Simulation summary

compound, space group, case, functional, result, measured
Al5C3N, P63/mmc, -, r²SCAN+rVV10, volume 11.1 Å³ per atom, Al5C3N (P63mc): volume = 11.22 Å³/atom (diffraction)
cubic Ni₂₇Sn₂₇Zr₂₆, "F4̄3m, #216", -, r2SCAN, density 7.72 g/cm³; energy above competing phases 42 meV/atom; cohesive energy 5.22 eV/atom; states at Fermi level 0.14 per eV per atom, -
tetragonal As₅B₄Ga, "I4̄, #82", (120)-oriented surface, r2SCAN, ionization potential 5.27 eV, -
tetragonal calcium difluoride, "P4₂/mnm, #136", -, HSE06, net moment 0.00 μB per atom, -